Computed values

1. Ni2SiGe (Pmc2_1): DFT (PBE) (remark: doubtful: it includes the strain energy of another functional's geometry) ΔH_f -0.34 eV atom⁻¹
2. IrGa3 (P4_2/mnm): DFT (PBEsol) ΔH_f -0.36 eV atom⁻¹ [observed: formation enthalpy = -165 kJ/mol (298 K, direct synthesis calorimetry)]
3. Al3Ga2AsSb4 (Cm): DFT (PBEsol) ΔH_f -0.15 eV atom⁻¹
4. Pd4TeS7 (R3): DFT (PBEsol) (remark: doubtful: it includes the strain energy of another functional's geometry) ΔH_f -0.27 eV atom⁻¹